formula; symmetry; system; observed; functional; volume per atom [Å3/atom]
LaBiO₄; C2/c; -; -; r2SCAN; 14.9
IrGa; P2₁/c; -; IrGa (Pm-3m): volume 13.55 Å³/atom (diffraction); PBEsol; 14.1
MgCd5Se6; R3; -; -; PBEsol; 27.9
Hf2WS2Se4; Cm; -; -; rev-vdW-DF2; 22.0
TiCo₂Al; P4/mmm; -; -; r2SCAN; 12.1
nickel digermanide (NiGe₂); Cmce; -2% biaxial strain in the (010) plane; -; PBEsol; 14.3
MnAl₂GeO₆; R3; -; -; HISS; 9.2
CuAg2Sn4; C2/m; -; -; optB88-vdW; 23.3
SrCu4P3; P4/mmm; -; -; MS-PBEl; 15.3
Al₂GaS₃; C2/m; -; -; r2SCAN+D3(BJ); 21.8
TaNb₂Si₆; P1; -; -; PBEsol; 14.4
Cs₂MgCoAg₂S₄; C222; -; -; PBEsol; 25.2
In₄AlN₄As; R3m; -1.2% uniaxial strain along [0001]; -; r2SCAN; 16.5
YPd₂Ge₂; P4/nmm; -; -; r2SCAN+rVV10; 18.1
La₃NiO; Pm3̄m; -; -; r2SCAN; 24.3
In₂B₂PSb₃; R3m; -; -; r2SCAN; 23.5